optB88-vdW predicts that cubic Cd₃Y (No. 225) (P = 2 GPa) has a volume of 23 Å³/atom. In experiments on Cd3Y (Fm-3m) at ambient pressure, the volume is 25.45 Å³/atom (diffraction).
LDA gives cubic C₃Ge₅ (No. 215) a volume of 14 Å³/atom.
WC gives InGaNAs (R3m) a volume of 19 Å³/atom.
r2SCAN+D3(BJ) gives Ga3AlN4 (P3m1) a volume of 11 Å³/atom.
PBEsol gives tetragonal B₂Co₂La (No. 139) a volume of 13 Å³/atom.
RPBE predicts that RhCo3 (Cmmm) has a volume of 12 Å³/atom.
revTPSS predicts that cubic Ca₃In (No. 225) has a volume of 32 Å³/atom.
PBE predicts that cubic AlMnPt₂ (No. 225) has a volume of 15 Å³/atom.
PBE predicts that fluorite-type PtAl2 (Fm-3m) has a volume of 18 Å³/atom. Measurements on it find a volume of 17.20 Å³/atom (diffraction).
rev-vdW-DF2 predicts that WMoS2Se2 (Pm) has a volume of 19 Å³/atom.
SevenNet-l3i5 (machine-learned potential) gives ZnAg2Sn (Fm-3m) a volume of 19 Å³/atom.
PBE predicts that α-AlC₂Ti₃ has a volume of 13 Å³/atom.
MACE-MPA-0 (machine-learned potential) gives eitelite C₂MgNa₂O₆ a volume of 11 Å³/atom. Experimentally, it has a volume of 10.52 Å³/atom (diffraction).
optB88-vdW predicts that L12 TaCo3 (Pm-3m) (-0.75% biaxial strain in the (110) plane) has a volume of 12 Å³/atom. Experimentally, unstrained TaCo3 (Pm-3m) has a volume of 12.36 Å³/atom (diffraction).
r2SCAN+D3(BJ) predicts that orthorhombic GeS₂ (No. 72) (+1.2% (001) biaxial strain) has a volume of 26 Å³/atom. When unstrained GeS2 (I-42d) is measured, the volume is 22.88 Å³/atom (diffraction).
WC gives rutile TiO2 (P42/mnm) (+0.75% biaxial strain in the (001) plane) a volume of 10 Å³/atom. When unstrained TiO2 (P42/mnm) is measured, the volume is 10.39 Å³/atom (diffraction).
PBEsol predicts that trigonal ordered CuCl₀.₇₅Br₀.₂₅ (No. 156) (+1.2% strain applied along the [11̄00] axis) has a volume of 19 Å³/atom.
r2SCAN predicts that stannite Cu₂GeS₄Zn (No. 121) (P = 4 GPa) has a volume of 18 Å³/atom.
GFN1-xTB (tight binding) gives SnSi4C5 (P3m1) a volume of 12 Å³/atom.
LDA gives trigonal CGeSi₂ (No. 156) (-3.6% strain applied along the [0001] axis) a volume of 14 Å³/atom.
rVV10 predicts that hexagonal PbSe (No. 194) has a volume of 37 Å³/atom. Experiment gives PbSe (Fm-3m) a volume of 28.67 Å³/atom (298 K, diffraction).
PBE gives orthorhombic Ag₂BaSe₄Sn (No. 23) (+1.5% strain applied along the [001] axis) a volume of 30 Å³/atom. As measured, unstrained Ag2BaSe4Sn (I222) has a volume of 27.81 Å³/atom (298 K, diffraction).
PBEsol predicts that Cu2Ga3Al3 (P-4m2) (at 20 GPa) has a volume of 13 Å³/atom.
PBEsol gives orthorhombic ordered Sn₀.₂₅Si₀.₇₅O₂ (No. 71) (+3% (010) biaxial strain) a volume of 9 Å³/atom.
PBEsol gives monoclinic La₂LuO₆Sc (No. 6) a volume of 16 Å³/atom.
PBE gives monoclinic As₂W (No. 12) a volume of 17 Å³/atom.
r2SCAN+rVV10 predicts that 1T-Te₂V (No. 164) has a volume of 26 Å³/atom. Experiment gives Te2V (C2/m) a volume of 24.47 Å³/atom (diffraction).
LDA predicts that rock-salt SeSn has a volume of 26 Å³/atom. In the lab, SeSn (Fm-3m) shows a volume of 27.27 Å³/atom (diffraction).
LDA predicts that rock-salt CNb (No. 225) (+1.6% (001) biaxial strain) has a volume of 11 Å³/atom. Experiment gives unstrained CNb (Fm-3m) a volume of 11.16 Å³/atom (diffraction).
rSCAN predicts that trigonal CdHg₃O₆Zn₂ (No. 156) has a volume of 15 Å³/atom.
PET-OMAD-S (machine-learned potential) gives RbN2 (I4/mmm) a volume of 22 Å³/atom.
r2SCAN+D4 predicts that tetragonal ordered Mg₀.₅Hg₀.₅Cl₂ (No. 115) (P = 1 GPa) has a volume of 24 Å³/atom.